First-principles data

compound & space group & system & measured & functional & remark & result \\
\hline
Sc3Y2N5 (110) surface & I4/mmm, no. 139 & 4.7 Å thick film & - & r2SCAN+D3(BJ)-ATM & doubtful: it includes the strain energy of another functional's geometry & γ_surf 1.30 J m⁻² \\
HfSnO4 (010) surface & P21/c, no. 14 & 9.6 Å thick film & - & GGA-PBEsol & - & EA 5.42 eV \\
InGaAs2 & P3m1 & (11-20) surface, 6.3 Å film & - & r²SCAN & - & EA 4.35 eV \\
MoSi4C5 & P3m1, no. 156 & neutral missing silicon atom (site 1 of 4), 40 atoms per supercell, pure elements as reference & - & GGA-PBE & - & E_f 4.98 eV \\
CuIrO3 & R-3c, no. 167 & - & - & SevenNet-0 (machine-learned potential) & - & elastic constant C44 48.50 GPa; highest Gamma-point phonon wavenumber of the calculated cell 534.1 1/cm \\
beta-Ge3N4 (0001) surface & - & 6.2 Å thick film & - & GGA-PBEsol & - & EA 5.04 eV \\
LaIn2N3 & P-3m1, no. 164 & neutral antisite indium on the lanthanum sublattice, 24 atoms per supercell, pure elements as reference & - & r2SCAN+D4 & doubtful: it includes the strain energy of another functional's geometry & E_f 3.01 eV \\
ReSSe & P-1, no. 2 & sheet, 1L & bulk ReSSe (alloy, P-1): optical gap 1.39 eV (exciton peak in optical absorption) & GLLB-SC & - & calculated bandgap energy 1.95 eV \\
ordered SnS1.75Se0.25 & Pm, no. 6 & substitutional bismuth impurity at the tin site (site 4 of 4), 1 out of 8 & - & r2SCAN+rVV10 & doubtful: the moment doesn't fit the electron count, so bands are partly filled on this k-mesh & total spin moment per cell 0.556 μB; maximum spin magnetic moment on a single atom 0.066 μB \\
ordered Sn0.5Ge0.5 & P4/nmm, no. 129 & substitutional arsenic impurity at the germanium site, 1 out of 16 & - & GGA-PBE & - & N(E) within ~0.4 eV of EF 0.538 states/eV per atom \\
vacancy-ordered double perovskite Cs2PbCl6 (110) surface & - & 15.3 Å thick film & - & PW91 & - & calculated min. direct gap 1.392 eV \\
ordered W0.8Mo0.2SSe & Cm, no. 8 & neutral antisite sulfur on the selenium sublattice (site 4 of 5), cell size N_atoms = 30 & - & PBE0@PBE & doubtful: the step to a band edge, which was taken from another method's bands, may not hold here & calculated largest eigenvalue gap in the neighborhood of the Fermi level 2.020 eV; calculated energy separation between the highest filled and lowest empty states 2.020 eV \\
Na2S (010) surface & Pnma, no. 62 & 8.6 Å thick film & - & HSE & - & calculated min. direct gap 2.765 eV \\
TiB & Pnma & (001) surface, 4.5 Å film & - & DFT-LDA & - & average nearest-neighbor distance ⟨dNN⟩ 1.943 Å; separation of the film's two opposite outermost atomic planes 3.278 Å; minimum distance between any two atoms 1.733 Å \\
ordered In0.8Al0.2P0.2As0.8 & R3m, no. 160 & - & - & GGA-PBE & - & lowest optical phonon frequency at Γ (imaginary shown as negative) 32.94 1/cm \\
alpha-Sn (001) surface & Fd-3m, no. 227 & 8.3-Å-thick slab passivated with hydrogen & - & GGA-PBE & - & distance between the slab's top and bottom atomic planes, not counting H 6.508 Å; closest contact distance among atoms other than hydrogen 2.851 Å \\